Ag₂GeHgS₂Se₂ in C2, monoclinic | GGA-PBEsol (remark: doubtful: the gap is so narrow that the bands may be crossed or inverted) | computed Eg: 0.04 eV
Na₂NiO₄Zn in P2/m, monoclinic, ε_[100] = -2.4%, uniaxial | HSE (remark: doubtful) | computed Eg: 1.22 eV
MnFe3 in Pm-3n | HSE | computed Eg: 0.00 eV
AuBaNaSe₂ in P2/c, monoclinic, fixed NaAuPbSe₂ cell | HSE | computed Eg: 2.68 eV
CsCl-type CoSi in Pm-3m | HSE12s | computed Eg: 0.00 eV
Si₆VW₂ in C222, orthorhombic | HSE | computed Eg: 0.00 eV
chalcopyrite AgGaSe₂, at 3 GPa | B3PW91 | computed Eg: 1.76 eV; vs experimental value: AgGaSe2 (chalcopyrite, I-42d) at ambient pressure: band gap 1.85 eV
alpha-CuInSe₂, ε_biax = +1.6% in the (110) plane | r²SCAN+rVV10 | computed Eg: 0.00 eV; vs experimental value: unstrained CuInSe2 (chalcopyrite, I-42d): band gap 1.04 eV (single crystal, 300 K, spectroscopic ellipsometry)
AgAu₂BaZn₂ in P3̄m1, trigonal | HSE | computed Eg: 0.00 eV
HfTe₆TiZr in P3m1, trigonal | r²SCAN | computed Eg: 0.00 eV
CsAuS2 in P4/mbm | HSEsol | computed Eg: 1.99 eV
LaPtSn in P6̄m2, hexagonal | HSE | computed Eg: 0.00 eV